formula  symmetry  case  lab value  theory  remark  highest Γ-point phonon frequency [1/cm]
CsCl-type ScAl  -  ε_biax = +3% in the (111) plane  -  DFT-PBE  without LO-TO splitting  281
PbZn3SeSTe2  #8  -  -  PET-OMat-S (machine-learned potential)  without LO-TO splitting  277
MgCu2-type CaAl2  -  under 2 GPa pressure  -  CHGNet 0.3.0 (machine-learned potential)  without LO-TO splitting  309
Na2SnMoO6  R-3  -  -  PET-OMAD-S (machine-learned potential)  without LO-TO splitting  859
GaB3N2As2  #156  -  -  GFN1-xTB (tight binding)  without LO-TO splitting  918
CdSnO3 (cadmium metastannate)  #155  ε_biax = +1.5% in the (0001) plane  -  MACE-MPA-0 (machine-learned potential)  without LO-TO splitting  589
ordered Mg0.5Zn0.5O  #156  -  -  DFT-PBEsol  without LO-TO splitting  536
beta-copper monobromide  -  -  CuBr (F-43m): highest zone-centre phonon = 138 cm⁻¹ (single crystal, 80 K, Raman)  DFT-PBE  without LO-TO splitting  163
Cs2CuInI6  #225  -  -  DFT-r2SCAN  without LO-TO splitting  123
SrRu2As2  #139  -  -  DFT-PBEsol  without LO-TO splitting  281
ZnIn2Te4 (zinc indium telluride)  #82  under 3 GPa pressure  ZnIn2Te4 (I-4) at ambient pressure: highest zone-centre phonon = 171 cm⁻¹ (far-infrared reflectivity)  PET-OMat-S (machine-learned potential)  without LO-TO splitting  189
rock-salt sodium bromide  -  ε_biax = +1.5% in the (001) plane  NaBr (Fm-3m): highest zone-centre phonon = 135 cm⁻¹ (film, far-infrared transmission)  PW91  without LO-TO splitting  136
Ba2SrTi3O9  #38  -  -  rigid-ion Morse (force field)  doubtful; without LO-TO splitting  694
Au3CuSn2  #71  -  -  PET-OMAD-S (machine-learned potential)  without LO-TO splitting  154
rutile TiO2  P42/mnm  +1.2% uniaxial strain along [001]  unstrained TiO2 (rutile, P42/mnm): highest zone-centre phonon = 826 cm⁻¹ (Raman)  DFT-PBE  without LO-TO splitting  768
SnS (stannous sulfide)  -  isolated sheet  -  DFT-r2SCAN  doubtful: it relaxed to a cell whose proportions differ from the given one's by over 8%; without LO-TO splitting  314
Li3Ge  #225  -  -  DFT-PBE  without LO-TO splitting  385
B2 TiPt  -  -  -  DFT-r2SCAN  without LO-TO splitting  143
ZrAl2Sn  Pmm2  -  -  DFT-PBE  without LO-TO splitting  245
rock-salt indium(II) telluride  -  ε_biax = -3.6% in the (001) plane  -  DFT-PBEsol  without LO-TO splitting  129
ordered InP0.5As0.25Sb0.25  #115  ε_biax = -1.5% in the (001) plane  -  PBE+D3(BJ)  without LO-TO splitting  314
GaAl2PAs2  #119  ε_biax = +1% in the (001) plane  -  DFT-r2SCAN  without LO-TO splitting  415
Au2Ag3Cu3  #99  -  -  PET-MAD-S 1.6 (machine-learned potential)  without LO-TO splitting  195
perovskite caesium cadmium fluoride  -  -  -  SevenNet-0 (machine-learned potential)  without LO-TO splitting  325